First-principles data

According to BLYP, cubic perovskite CsSnCl₃ has a calculated Eg^dir of 1.42 eV. Experiment gives it a band gap of 2.83 eV (cubic perovskite, powder, 300 K, UV-visible diffuse reflectance).
According to LC-ωPBE, α-MoO₃ [Pnma, #62] (structure relaxed with r2SCAN+rVV10) has a calculated Eg^dir of 9.58 eV. As measured, MoO3 (orthorhombic alpha-MoO3, Pnma) has a smallest direct gap of 3.2 eV (nanostructure, diffuse reflectance spectroscopy).